Computed values

Calculations on Cd substituting for Zn in Zn2Sn2As3Sb [C2] (1 in 8) with HISS yield a calculated widest gap near the Fermi level of 0.824 eV and a calculated gap between filled and empty levels of 0.824 eV.
Calculations on a (010)-oriented surface of AsCuGa2Se2 [Cmc21, orthorhombic] (6.8 Å film) with HSE yield an electron affinity of 3.78 eV.
Calculations on the point defect V_Ru⁰ (12-fold site) in As4Ru6Y [P-6m2, hexagonal] (33-atom cell, from the pure elements) with MACE-MPA-0 (machine-learned potential) yield a formation energy of 0.42 eV.
With r²SCAN+SOC, we obtain for a (110)-oriented surface of CuGa5Ti4 [P4/m, tetragonal] (4.4 Å film) (remark: doubtful: it includes the strain energy of another functional's geometry) a surface energy of 2.10 J/m².
Calculations on a (100)-oriented surface of CuOPTh [P4/nmm, tetragonal] (3.9 Å film) with HSEsol yield an electron affinity of 3.69 eV.
Calculations on Br4Cl4Li3Mn2Na [Pm, monoclinic] with MACE-MPA-0 (machine-learned potential) yield a formation energy of -1.50 eV per atom.
With GGA-PBEsol, we obtain for the point defect V_Co⁰ (site 1 of 2) in Co4PdTi5 [P4/mmm, tetragonal] (40-atom cell) (remark: doubtful) a density of states within about 0.4 eV of the Fermi level of 1.180 states/eV per atom and a net spin moment of the cell of 4.924 μB.
With HSE, we obtain for Cs2In4KO4Rb [P1, triclinic] a calculated band gap of 1.29 eV.
With TM, we obtain for the point defect P_Al in C54 Al2Ru (1 in 32) a calculated widest gap near the Fermi level of 0.392 eV and a calculated gap between filled and empty levels of 0.000 eV. When undoped Al2Ru (Fddd) is measured, the band gap is 0.3 eV (polycrystal, 95% dense, Arrhenius fit of resistivity above 500 K).
With r²SCAN+SOC, we obtain for Nb substituting for Ti in ε-Ti2N [P42/mnm] (1 in 16) a density of states within about 0.4 eV of the Fermi level of 0.463 states/eV per atom.
With r²SCAN, we obtain for BaO9Pb2Sc4 [R-3m, rhombohedral] a calculated band gap of 2.53 eV.
Calculations on a (11-20)-oriented surface of CdS [R3m, rhombohedral] (10.3 Å film) with LDA (remark: doubtful: it includes the strain energy of another functional's geometry) yield a surface energy of 0.49 J/m².